Calculated properties

Calculations on Ti2Mg2SrO7 (space group Imm2, #44) with evGW0@PBEsol yield a theoretical energy gap of 4.7 eV.

With DFT-HSE06, we obtain for L10 PtCo (space group P4/mmm, #123) ([001] axis strained uniaxially by +1%) a theoretical energy gap of 0.0 eV. Measurements on unstrained PtCo (phase not stated) find a band gap of 0 eV (metallic, no gap).

Calculations on potassium lanthanum sulfide (space group R-3m, #166) (under uniaxial strain of +3% in the [1-100] direction, other dimensions fixed) with DD-RSH-CAM+SOC yield a theoretical energy gap of 4.2 eV. As measured, KLaS2 (R-3m) has a band gap of 3.82 eV (doped, band edge in photoluminescence excitation).

Calculations on MgSnSe2 (space group P-3m1) with DFT-HSE06 yield a theoretical energy gap of 0.7 eV.

With EV93, we obtain for GaTlPAs (space group R3m, #160) (in the InGaPAs lattice) a theoretical energy gap of 0.0 eV.

With DFT-r2SCAN, we obtain for cadmium oxide (space group I4/m, #87) ([100] axis strained uniaxially by +1.2%) a theoretical energy gap of 0.6 eV. In the lab, unstrained CdO (Fm-3m) shows a band gap of 0.84 eV (100 K, thermoreflectance).

With evGW0@PBEsol, we obtain for BaTeI (space group Immm) a theoretical energy gap of 2.6 eV.

Calculations on In6PSb5 (space group Pmm2, #25) with DFT-HSE06 yield a theoretical energy gap of 0.2 eV.